First-principles data

## ordered GeS₀.₂₅Se₀.₅Te₀.₂₅ in Pm, #6, [010] axis strained uniaxially by +1%
LDA results
remark: doubtful
conduction-band effective mass: 0.22 m_e

## MoO₆V₂ in P4₂/mnm, #136
HSE06 results
max. atomic spin moment ms: 1.090 μB

## YPt2Ga2 in I4/mmm
PET-OMat-S (machine-learned potential) results
bulk modulus B: 116 GPa

## SiGe3 in P-6m2, +2% uniaxial strain along [1-100], other dimensions held
MACE-MPA-0 (machine-learned potential) results
strain-induced change in total energy: 3.848 meV atom⁻¹
applied uniaxial stress (σ > 0 for tension): 2.663 GPa

## AuCo₂FeNi₄ in Pmm2, #25, +2% isotropic strain within the (100) plane
r2SCAN results
net spin moment: 1.2 μB/atom

## AlCu₄Si in P6̄m2, #187
SevenNet-0 (machine-learned potential) results
heat of formation: -0.1 eV atom⁻¹

## Mg4SnSiO8 in F-43m
optB88-vdW results
Hill shear modulus: 80.00 GPa
Hill-averaged Young's modulus: 203.6 GPa
elastic stiffness constant C11: 233.7 GPa
elastic stiffness constant C12: 106.8 GPa
elastic stiffness constant C44: 93.41 GPa

## HfS in P63mc
r2SCAN results
heat of formation: -1.2 eV atom⁻¹

## NaNdZr2O6 in Fm-3m, at 15 GPa
PBE results
a: 8.053 Å
calculated density: 5.668 g/cm³
average nearest-neighbor distance: 2.180 Å
minimum distance from Nd to its nearest neighbors: 2.847 Å
d_max from Nd to its first coordination shell: 2.847 Å
volumetric strain: -7.842 %

## Cu₃MgO₄ in P4̄3m, #215
PBE results
a: 4.560 Å
calculated density: 4.885 g/cm³
average nearest-neighbor distance: 1.973 Å
minimum distance from O to its nearest neighbors: 1.971 Å
d_max from O to its first coordination shell: 1.984 Å

## TiAl3-type Pt₃V, [110] axis strained uniaxially by -1%
MEAM (force field) results
strain-induced change in total energy: 1.249 meV atom⁻¹
applied uniaxial stress (σ > 0 for tension): -2.692 GPa

## cubic perovskite CaNbO3 in Pm-3m
WC results
density of states within about 0.2 eV of the Fermi energy: 0.233 states/eV per atom

## HV₂ in C222, #21
r2SCAN results
cell volume per atom: 10 Å³/atom

## O₆Pb₂SnTi in P2₁/c, #14
HSE03 results
computed min. direct gap: 2.465 eV

## LaCdCr3O7 in Cmm2
PBE+U results
a: 10.87 Å
b-axis length: 11.31 Å
cell parameter along the c axis: 5.547 Å

## Hg6TeS2Se3 in Cm
PBE results
computed bandgap: 0.0 eV

## O₅Ta₂ in C2/m, #12
PBE+U results
cell volume per atom: 18 Å³/atom
measured: O5Ta2 (Pmmm): volume 12.73 Å³/atom (diffraction)

## ordered Mg₀.₄Cd₀.₂Zn₀.₄O in R3m, #160, [112̄0] axis strained uniaxially by -2%
SevenNet-0+D3(BJ) (machine-learned potential) results
cell volume per atom: 13 Å³/atom

## K3ClI2 in P-3m1, -1.2% biaxial strain in the (11-20) plane
r2SCAN results
ε(0): 5

## SnWO5 in Pmn21, -1.2% uniaxial strain along [001]
PBEsol results
conduction-band effective mass: 0.67 m_e

## Al₃As₂P in P3m1, #156, sheared by +3% between the [112̄0] and [0001] axes
GW (G0W0 from PBE) results
computed bandgap: 1.9 eV

## S₈Ti₃V in P2/m, #10
LDA results
remark: doubtful: it includes the strain energy of another functional's geometry
heat of formation: -1.3 eV atom⁻¹

## cubic CaTiO3 in Pm-3m
r2SCAN results
remark: doubtful
mh* (harmonic average over directions): 1.152 m_e

## TiWO4 in I-4m2, -0.75% biaxial strain in the (001) plane
PBEsol results
density of states within about 0.2 eV of the Fermi energy: 0.287 states/eV per atom
strain-induced change in total energy: 3.014 meV atom⁻¹
mean in-plane stress σ∥ (positive = tensile): -5.833 GPa